Calculated properties

Co2PtNi in Pmmm; DFT (PBEsol); net magnetization 1.1 μB per atom
PbGe2C in No. 160; DFT (PBEsol); mean atomic volume 21 Å³ per atom
orthorhombic Cu2GeSe3, biaxially strained by +1% in the (001) plane; DFT (r2SCAN); lattice parameter a 4.026 Å; length of lattice vector b 11.85 Å; unit cell dimension c 5.470 Å; theoretical density 5.559 g/cc; mean nearest-neighbor separation 2.393 Å; min. Se–1NN distance 2.382 Å [lab value: Cu2GeSe3 (Imm2): a = 5.55 Å (on the paper's own axes); unstrained Cu2GeSe3 (Imm2): density 5.57 g/cm³]
B1 LiBr; PBE0; calculated Eg^dir 6.990 eV [lab value: optical gap 7.2 eV (lowest absorption peak)]
rubidium copper sulfide RbCu4S3 in No. 123; PET-OMat-S (machine-learned potential); ΔHf -0.4 eV/atom
intermetallic AgAl in No. 65, at p = 5 GPa; DFT-LDA; mean atomic volume 15 Å³ per atom [lab value: AgAl (R-3m) at ambient pressure: volume 17.18 Å³/atom (diffraction)]
Ga3InAlN5 in Cm; PET-OMat-S (machine-learned potential); mean atomic volume 10 Å³ per atom
barium titanium lead oxide Ba3Ti2PbO9 in No. 38; DFT (PBE); mean atomic volume 14 Å³ per atom
Ba4AlFeNb2O12 in No. 38; DFT (PBE); maximum site-projected spin moment 3.914 μ_B
titanium manganese indium antimonide Ti3Mn3InSb in No. 38, +2.4% (001) biaxial strain, out-of-plane dimension fixed; optB88-vdW (remark: doubtful); density of states N(E) averaged over approximately EF ± 0.2 eV 0.869 states/eV per atom; near-EF spin polarization -18.73 %; maximum site-projected spin moment 2.580 μ_B
Mg2AsBr in No. 160; PBE+D3(BJ); GH 10.39 GPa; Hill-averaged Young's modulus 27.90 GPa; elastic constant C11 64.03 GPa; elastic constant C12 38.18 GPa; elastic constant C13 14.38 GPa
NiSiSb in No. 61; DFT (PBE); ΔHf -0.2 eV/atom
CaAlMn2Bi4 in Pmm2; DFT (r2SCAN) (remark: doubtful); density of states N(E) averaged over approximately EF ± 0.2 eV 0.390 states/eV per atom
intermetallic TmCd in No. 221, in the unit cell of TmZn; DFT (r2SCAN); net magnetization 0.8 μB per atom
In2Ga2P3Sb in No. 156; r²SCAN+rVV10; mean atomic volume 25 Å³ per atom
barium zirconium titanium oxide Ba3ZrTi2O9 in No. 65, -1.5% axial strain in the [100] direction; DFT (PBE); energy difference ΔE with respect to the unstrained lattice 2.613 meV/atom; applied uniaxial stress (σ > 0 for tension) -3.881 GPa
hafnium aluminum carbide Hf3Al3C5 in No. 194, at p = 5 GPa; DFT (r2SCAN); calculated band-gap energy 0.0 eV
InTe in Fm-3m, -1% biaxial strain in the (001) plane; DFT (r2SCAN); mean atomic volume 30 Å³ per atom [lab value: unstrained InTe (Fm-3m): volume 29.22 Å³/atom (diffraction)]
cubic CsPbBr3 in Pm-3m, +1.5% biaxial strain in the (001) plane, other dimensions held; AM05; calculated Eg^dir 1.720 eV
BaTaTe3 in P63/mmc, at 4.5 GPa; DFT (PBEsol); ΔV/V0 -7.822 %
GeAs2S2Te2 in No. 8, at p = 6 GPa; DFT (PBEsol); lattice parameter a 11.50 Å; length of lattice vector b 5.386 Å; unit cell dimension c 10.70 Å; theoretical density 5.960 g/cc; mean nearest-neighbor separation 2.482 Å; min. As–1NN distance 2.301 Å
Sr2ZrNbO6 in P4/mmm, at 9 GPa; DFT (PBEsol); calculated band-gap energy 0.0 eV
CdCu2ZnO4 in Pmm2; DFT (PBEsol); ΔHf -0.7 eV/atom
GdGa in Cmcm, -0.5% biaxial strain in the (001) plane; PET-OMat-S (machine-learned potential); mean atomic volume 25 Å³ per atom